With LDA, we obtain for the (11-20) surface of trigonal CsInVCl6 [P312] (slab thickness = 13.0 Å) (remark: not the ground state) a highest spin moment of any atom of 2.400 μ_B.
With HSE06, we obtain for monoclinic V5S8 [C2/m] a highest spin moment of any atom of 1.802 μ_B. As measured, V5S8 (C2/m) has an ordered moment of 1.5 μB (for V, neutron diffraction).
With HSEsol, we obtain for the (001) surface of monoclinic Cs2PuO2Cl4 [C2/m] (slab thickness = 17.7 Å) a highest spin moment of any atom of 1.678 μ_B.
Calculations on tetragonal FeWO4Cl [P4/nmm] with TASK (remark: not the ground state) yield a highest spin moment of any atom of 4.220 μ_B.
With SCAN+rVV10, we obtain for a neutral As vacancy in BaCa2As2O8 [R-3] (26-atom cell) (remark: doubtful: the cell, or its vacuum, may be too small for this result) a highest spin moment of any atom of 0.565 μ_B.
Calculations on a Bi dopant on a Sr site (8-fold site) in monoclinic Sr2GeO4 [P21/c] (1 out of 8) with HSE06 (remark: doubtful: differences from other cells or methods may come from unequal k-meshes, smearings or other settings) yield a highest spin moment of any atom of 0.200 μ_B.
Calculations on the (100) surface of double perovskite Sr2CuOsO6 (slab thickness = 10.7 Å) with r2SCAN+D3(BJ)-ATM yield a highest spin moment of any atom of 0.937 μ_B.
With r²SCAN, we obtain for monoclinic CaMnF5 [C2/c] (remark: not the ground state) a highest spin moment of any atom of 3.409 μ_B.
Calculations on the (100) surface of Fe3Pt4Ni2 [C2/m] (7.8 Å film) with r²SCAN (remark: doubtful: the result may have an error that comes from the set-up or the analysis) yield a highest spin moment of any atom of 3.318 μ_B.
With TASK, we obtain for rhombohedral TiVO3 [R3c] a highest spin moment of any atom of 2.320 μ_B.
Calculations on Au substituting for Ni (site 2 of 2) in Pt2Ni3Cu5 [P-6m2] (11.1% Au) with r²SCAN (remark: doubtful) yield a highest spin moment of any atom of 0.391 μ_B.
Calculations on the (100) surface of monoclinic Ba2MnB2O6 [C2/m] (slab thickness = 12.5 Å) with HSE06 (remark: not the ground state) yield a highest spin moment of any atom of 4.463 μ_B.
With EV93, we obtain for the (100) surface of tetragonal KNa2CrO4 [I-42m] (slab thickness = 14.4 Å) a highest spin moment of any atom of 0.967 μ_B.
Calculations on neutral interstitial H in monoclinic BaZrSiO5 [C2/c] (32-atom supercell) with DD-RSH-CAM (remark: doubtful: differences from other cells or methods may come from unequal k-meshes, smearings or other settings) yield a highest spin moment of any atom of 0.557 μ_B.
With LDA+U, we obtain for monoclinic Li2MnBr5 [Cm] a highest spin moment of any atom of 4.039 μ_B.
With r2SCAN+SOC, we obtain for a sheet of CrSeI [P21/m] (2 layers) a highest spin moment of any atom of 3.221 μ_B and a max. abs. orbital moment on a single atom of 0.015 μ_B.